Computed values

r2SCAN+rVV10 run on rhombohedral Cl9Cs3In2 (No. 167) finished: volume per atom = 29.7 Å³ per atom; vs lab value: volume = 30.47 Å³/atom (diffraction)
r2SCAN run on orthorhombic MnN3Th2 (No. 71) finished: volume per atom = 14.4 Å³ per atom
r2SCAN+rVV10 run on tetragonal Be8Ni5V3 (No. 139) finished: volume per atom = 9.5 Å³ per atom
r2SCAN run on Ta4As3Te (P-6m2) finished: volume per atom = 18.3 Å³ per atom
PBE run on hexagonal S3Zr2 (No. 182) finished: volume per atom = 21.1 Å³ per atom
r2SCAN run on hexagonal BTlZr (No. 194) finished: volume per atom = 17.0 Å³ per atom
r2SCAN run on Fe3Co (R-3m) finished: volume per atom = 11.5 Å³ per atom
r2SCAN run on hexagonal barium lithium fluoride (No. 194) finished: volume per atom = 12.7 Å³ per atom
r2SCAN+rVV10 run on hexagonal BrEuMgP (No. 186) finished: volume per atom = 27.1 Å³ per atom
r2SCAN+U run on dittmarite-type KMnPO4·H2O finished: volume per atom = 11.5 Å³ per atom
PBE run on orthorhombic Ge2Li5 (No. 71) finished: volume per atom = 18.2 Å³ per atom
PBE0 run on monoclinic BaF8Sc2 (No. 5) finished: volume per atom = 15.2 Å³ per atom
r2SCAN run on hexagonal Al3Ni2Y (No. 191) finished: volume per atom = 15.7 Å³ per atom
r2SCAN run on monoclinic C3Gd2Mo2 (No. 12) finished: volume per atom = 15.1 Å³ per atom; vs lab value: volume = 15.07 Å³/atom (293 K, diffraction)
PBEsol run on monoclinic C2Na2O5 (No. 4) finished: volume per atom = 11.8 Å³ per atom
r2SCAN+rVV10 run on tetragonal KPdRbSe6 (No. 84) finished: volume per atom = 28.2 Å³ per atom
PBE run on orthorhombic Co2Nb2Si3Ta (No. 63) finished: volume per atom = 13.9 Å³ per atom
PBE run on orthorhombic ErGe2Ni (No. 71) finished: volume per atom = 17.6 Å³ per atom; vs lab value: volume = 17.06 Å³/atom (293 K, diffraction)
r2SCAN run on triclinic Mg2O6RuSc (No. 1) finished: volume per atom = 10.7 Å³ per atom
r2SCAN+rVV10 run on trigonal AlGdI (No. 164) finished: volume per atom = 30.4 Å³ per atom
r2SCAN run on monoclinic FeMn2N8Sr8 (No. 12) finished: volume per atom = 18.9 Å³ per atom
r2SCAN run on rhombohedral Al3TiY2 (No. 166) finished: volume per atom = 21.0 Å³ per atom
r2SCAN+U run on tetragonal cobalt dibromide (No. 122) finished: volume per atom = 30.7 Å³ per atom
PBE run on trigonal F6MnTl2 (No. 164) finished: volume per atom = 17.3 Å³ per atom